GFN1-xTB (tight binding) predicts that NbPt₃S₈ [P-3m1] ((0001)-plane biaxial strain: +1.2%) (remark: doubtful: it relaxed to a cell whose proportions differ from the given one's by over 8%) has a volume of 16.5 Å³/atom.

r²SCAN+rVV10 predicts that GaAlSe₂ [P-6m2] has a volume of 24.8 Å³/atom.

DFT-r2SCAN gives Na₂ZnSiS₄ [I-4] (at 2 gigapascals) an elastic constant C44 of 24.65 GPa.

mBEEF predicts that ZrScTi₂Ni₈Al₄ [I4/mmm] (remark: doubtful: it includes the strain energy of another functional's geometry) has a formation energy of -0.69 eV/atom.

PET-OMat-S (machine-learned potential) predicts that CaPdAl₄ [Cmcm] has a volume of 19.0 Å³/atom.

PET-MAD-S 1.6 (machine-learned potential) predicts that Fr₃Bi [P6₃/mmc] has a volume of 59.1 Å³/atom.

DFT-HSE06 gives Ta₅Al [C2/m] (at 6 gigapascals) a volume of 17.3 Å³/atom.

DD-RSH-CAM predicts that Li₂TaBiO₆ [R3] (applied [0001]–[11-20] shear of +4.5%) has a theoretical smallest direct gap of 3.886 eV and a median energy of the optical transitions of 8.524 eV.

DFT-PBEsol predicts that CsAgS₃ [C2/c] ((001)-plane biaxial strain: +1%) has an electron effective mass of 0.44 m_e.

SCAN+rVV10 gives Na₂ScCoO₄ [P2/m] a formation energy of -2.44 eV/atom.

SevenNet-l3i5 (machine-learned potential) gives NiPt3Te4 [Fmmm] a volume of 26.1 Å³/atom.

DFT-r2SCAN predicts that Al₄N₂AsSb [Pmm2] ((100)-plane biaxial strain: +1%) has a lattice constant b of 7.389 Å and a lattice constant c of 5.447 Å.

DFT-HSE06 gives TiNiC2 [P4/nmm] a density of states within about 0.2 eV of the Fermi level of 0.249 states/eV per atom.

DFT-HSE06 predicts that LiBa₄TaNb₂O₁₂ [I4/mmm] has a formation energy of -3.01 eV/atom.

DFT-PBEsol gives Cd₃ZnSe₄ [P-43m] (remark: doubtful) a mean electronic relative permittivity of 8.655 and a long-wavelength refractive index (mean over directions) of 2.942.

DD-r²SCANH gives mercuric cyanamide [P2₁/c] (-1.5% biaxial strain in (001), no Poisson relaxation) a theoretical band gap of 3.55 eV.

r²SCANh predicts that Li₂HPS₄ [P1] has a theoretical smallest direct gap of 3.681 eV.

MN15-L predicts that Hg₂Cd₆S₇Se [P3m1] ((11-20)-plane biaxial strain: +2%) has a theoretical smallest direct gap of 0.709 eV.

DFT-HSE06 predicts that MnNiGe [P63/mmc] has a density of states within about 0.2 eV of the Fermi level of 0.259 states/eV per atom, a spin polarisation near the Fermi level of -13.89 % and a largest spin moment on one atom of 3.981 μB.

rVV10 predicts that C52H32N6 [P-1] (remark: doubtful) has a lattice constant a of 8.270 Å. Experimentally, it has a = 8.654, b = 8.868, c = 14.316 Å (single crystal, 295 K, single-crystal X-ray diffraction, on the paper's own axes).

DFT-r2SCAN predicts that In₂AlAs₂Sb [P-3m1] ((0001)-plane biaxial strain: -0.5%) has a volume of 22.9 Å³/atom.

optPBE-vdW predicts that Sb4Te3 [R-3m] (-1.5% biaxial strain in the (0001) plane) has a volume of 33.5 Å³/atom. In the lab, unstrained Sb4Te3 (R-3m) shows a volume of 31.50 Å³/atom (293 K, diffraction).

AM05 gives MgZn₆Se₅Te₂ [R3m] (remark: doubtful: it includes the strain energy of another functional's geometry) a formation energy of -0.53 eV/atom.

HISS predicts that Ag₂Ge₄O₉ [Pca2₁] has a theoretical band gap of 3.10 eV.

SevenNet-0 (machine-learned potential) gives BaSrSbBr [R3m] (in the unit cell of BaSrSbI) an elastic constant C44 of 1.96 GPa, a Poisson's ratio (Hill average) of 0.382, a longitudinal speed of sound in a polycrystal of 2.700 km/s, a transverse speed of sound in a polycrystal of 1.180 km/s and an elastic Debye temperature of 112.8 K.

DFT (LDA) predicts that NpCu4Al8 [I4/mmm] (+4.5% biaxial strain in the (001) plane) (remark: doubtful: the result may have an error that comes from the set-up or the analysis) has a largest spin moment on one atom of 3.675 μB.

DFT-PBEsol predicts that Cu2GaAlSe4 [Ama2] has a volume of 21.5 Å³/atom.

SCAN+rVV10 predicts that NbWPtCu [Pmm2] (at 8 gigapascals) has a density of states within about 0.2 eV of the Fermi level of 0.615 states/eV per atom and a mean Fermi velocity of 4.182 10⁵ m/s.

MACE-MPA-0 (machine-learned potential) predicts that Fe3Pt2Ni5 [P3m1] has a shear modulus (Hill average) of 65.63 GPa, a Young's modulus (Hill average) of 176.7 GPa, an elastic constant C11 of 292.9 GPa, an elastic constant C12 of 166.0 GPa, an elastic constant C13 of 119.4 GPa and an elastic constant C33 of 324.4 GPa.

DFT-r2SCAN predicts that MgCeCu₂ [P6₃/mmc] has a theoretical band gap of 0.00 eV.

PET-OMAD-S (machine-learned potential) gives Pb4Ga4GeS12 [P-421c] (+2.4% biaxial strain in the (001) plane) a lowest optical phonon at the zone centre (negative if imaginary) of 24.63 cm⁻¹.

DFT-PBEsol gives SrPb₂Te₃ [Immm] a lowest optical phonon at the zone centre (negative if imaginary) of 36.02 cm⁻¹, a mean electronic relative permittivity of 15.77 and a long-wavelength refractive index (mean over directions) of 3.972.